{"formula": "LaAlN2", "sg": "I-42d, No. 122", "xc": "hybrid DFT (HSE06)", "theoretical band gap Eg [eV]": 3.2}
{"formula": "ReO3-type WO3", "xc": "r2SCAN+U", "theoretical band gap Eg [eV]": 1.2, "experimental value": "WO3 (phase not stated): band gap 2.6 eV (direct)"}
{"formula": "HfAuSn", "sg": "F-43m, No. 216", "xc": "DFT (r2SCAN)", "theoretical band gap Eg [eV]": 0.0}
{"formula": "foordite (SnNb2O6)", "xc": "DFT (r2SCAN)", "theoretical band gap Eg [eV]": 1.9, "experimental value": "band gap 2.3 eV"}
{"formula": "Sr4Au2BiAs", "sg": "P4/mmm, No. 123", "xc": "hybrid DFT (HSE06)", "theoretical band gap Eg [eV]": 0.4}
{"formula": "half-Heusler LiCdAs", "xc": "TASK", "theoretical band gap Eg [eV]": 1.0}
{"formula": "TiNF", "sg": "Pmmn, No. 59", "xc": "r2SCAN+rVV10", "theoretical band gap Eg [eV]": 0.9}
{"formula": "Y3AlO6", "sg": "Cmc21", "xc": "hybrid DFT (HSE06)", "theoretical band gap Eg [eV]": 6.1}
{"formula": "Bi2Se3", "sg": "P-3m1", "xc": "HSE06+D3", "remark": "without spin-orbit coupling", "theoretical band gap Eg [eV]": 0.8, "experimental value": "Bi2Se3 (R-3m): band gap 0.29 eV"}
{"formula": "MgBe3Te4", "sg": "Pmn21, No. 31", "xc": "r2SCAN+rVV10", "theoretical band gap Eg [eV]": 2.3}
{"formula": "Bi5Pd2Ge3Sb5O30", "sg": "P312", "xc": "hybrid DFT (HSE06)", "theoretical band gap Eg [eV]": 2.5}
{"formula": "GeAs", "sg": "Pnnm, No. 58", "xc": "hybrid DFT (HSE06)", "theoretical band gap Eg [eV]": 1.3, "experimental value": "GeAs (monoclinic layered, C2/m): band gap 0.8 eV (single crystal, 77 K, scanning tunnelling spectroscopy)"}
{"formula": "TaCuSi", "sg": "P4/nmm", "xc": "DFT (r2SCAN)", "theoretical band gap Eg [eV]": 0.0}
{"formula": "Sr6Sn2NF", "sg": "Fm-3m, No. 225", "xc": "hybrid DFT (HSE06)", "theoretical band gap Eg [eV]": 0.3}
{"formula": "YZrPd6", "sg": "P63/mmc, No. 194", "xc": "DFT (r2SCAN)", "theoretical band gap Eg [eV]": 0.0}
{"formula": "Tl2ReO3F3", "sg": "P3m1, No. 156", "xc": "hybrid DFT (HSE06)", "theoretical band gap Eg [eV]": 3.8}
{"formula": "V2P2O7", "sg": "C2/m, No. 12", "xc": "r2SCAN+U", "theoretical band gap Eg [eV]": 3.3}
{"formula": "CaCdO2", "sg": "P4/mmm, No. 123", "xc": "TASK", "theoretical band gap Eg [eV]": 1.8, "experimental value": "Cd0.5Ca0.5O (alloy, Fm-3m): optical gap 2.83 eV"}
{"formula": "Sc2Ga2Hf5O16", "sg": "C2/m", "xc": "r2SCAN0", "theoretical band gap Eg [eV]": 7.0}
{"formula": "CsReO4", "sg": "I41/a, No. 88", "xc": "r2SCANh", "theoretical band gap Eg [eV]": 5.8}
{"formula": "Tl2Hg2ZnS4", "sg": "C2/c, No. 15", "xc": "hybrid DFT (HSE06)", "theoretical band gap Eg [eV]": 1.8}
{"formula": "Ta3WOs", "sg": "I4mm", "xc": "DFT (r2SCAN)", "theoretical band gap Eg [eV]": 0.0}
{"formula": "YAlSi", "sg": "Cmcm, No. 63", "xc": "DFT (r2SCAN)", "theoretical band gap Eg [eV]": 0.0}
{"formula": "PtHfO4", "sg": "P2/m, No. 10", "xc": "hybrid DFT (HSE06)", "theoretical band gap Eg [eV]": 2.3}
{"formula": "glaserite-type Cs3NaMo2O8", "xc": "hybrid DFT (HSE06)", "theoretical band gap Eg [eV]": 6.1}
{"formula": "GeS2", "sg": "P42/nmc, No. 137", "case": "start: r²SCAN", "xc": "GW (G0W0@r2SCAN)", "theoretical band gap Eg [eV]": 2.7, "experimental value": "GeS2 (amorphous): optical gap 3.07 eV"}
{"formula": "Ca3Mg2Al4Si4P2", "sg": "C2/m, No. 12", "xc": "DFT (r2SCAN)", "theoretical band gap Eg [eV]": 0.1}
{"formula": "YAlF6", "sg": "R-3, No. 148", "xc": "DD-r2SCANH with spin-orbit coupling", "theoretical band gap Eg [eV]": 13.9}
{"formula": "Sc2Te3", "sg": "Fddd, No. 70", "xc": "hybrid DFT (HSE06)", "theoretical band gap Eg [eV]": 0.7}
{"formula": "Mo2SiAs", "sg": "P-6m2, No. 187", "xc": "DFT (r2SCAN)", "theoretical band gap Eg [eV]": 0.0}
{"formula": "BaNi2Ge2", "sg": "I4/mmm, No. 139", "xc": "DFT (r2SCAN)", "theoretical band gap Eg [eV]": 0.0}
{"formula": "MoGe2", "sg": "P6222, No. 180", "xc": "hybrid DFT (HSE06)", "theoretical band gap Eg [eV]": 0.3, "experimental value": "MoGe2 (phase not stated): band gap 0 eV (metallic, no gap)"}